Computed values

At the DFT-PBE level, monoclinic Co2Ni2GeSi3 in Pm shows a formation energy of -0.44 eV per atom. According to DFT-r2SCAN, orthorhombic IrCu3 in Cmmm (at 4 GPa) has a lattice constant a of 2.669 Å, a lattice constant b of 4.379 Å, a lattice constant c of 8.492 Å, a density of 12.81 g/cm³ and a mean distance to the nearest neighbour of 2.463 Å. At the PBE+D3 level, In2AuSb3 in Imm2 shows a formation energy of 0.04 eV per atom. According to DFT-PBE, tetragonal La2MnCoSi2 in P-4m2 (+1% biaxial strain parallel to (001)) has a strain normal to the (001) plane of -1.720 %. According to DFT-r2SCAN, monoclinic ThCN in C2/m (remark: without LO-TO splitting) has a highest zone-center phonon frequency of 1898 cm⁻¹. According to DFT-HSE06, cubic SrRuO3 in Pm-3m has a largest spin moment on one atom of 1.113 μB. In experiments on SrRuO3 (Pnma), the ordered moment is 1.4 μB (for Ru, neutron powder diffraction). According to GW (G0W0@PBE), ZrO2 in P42/nmc has a calculated smallest direct gap of 5.609 eV. In experiments on ZrO2 (tetragonal, P42/nmc), the smallest direct gap is 5.87 eV (film, nanostructure, 5 nm layers in Al2O3 nanolaminate, Al2O3 absorption subtracted, optical transmission and reflection). At the PET-OMAD-S (machine-learned potential) level, hexagonal TaMo2CN2 in P-6m2 (remark: without LO-TO splitting) shows a highest zone-center phonon frequency of 655 cm⁻¹. According to DFT-HSE06, a sheet of BiSbSe3 has a calculated band gap of 1.10 eV. At the GLLB-SC level, tetragonal PbSnF2Br2 in P4mm shows a hole mass (harmonic mean over directions) of 1.321 m_e. At the DFT-PBEsol level, hexagonal TaNbN2 in P-6m2 (biaxially strained by +3% in the (11-20) plane, cell otherwise fixed) shows a density of states within about 0.2 eV of the Fermi level of 0.205 states/eV per atom and a mean Fermi velocity of 3.789 10⁵ m/s. According to rSCAN, Ti2PdZn in P4/mmm has a density of states within about 0.2 eV of the Fermi level of 1.005 states/eV per atom and a mean Fermi velocity of 2.796 10⁵ m/s. According to DFT-r2SCAN, rhombohedral Eu2GaAl3 in R-3m (-2.25% biaxial strain parallel to (0001)) has a net magnetic moment of 2.35 μB per atom. At the DFT-PBEsol level, rhombohedral Sn2Ge3Se3Te2 in R3m (uniaxially strained by +1.2% along [010]) shows an energy relative to the unstrained cell of 0.749 meV/atom and a uniaxial stress, positive in tension of 0.806 GPa. At the DFT-PBEsol level, tetragonal NiPb3P4 in I-42m (at 4 GPa) shows a density of states within about 0.2 eV of the Fermi level of 0.233 states/eV per atom. According to PBE0, ZnGeN2 in P21/c has a calculated band gap of 3.45 eV. Experimentally, ZnGeN2 (orthorhombic, Pna21) has a band gap of 3.3 eV (direct).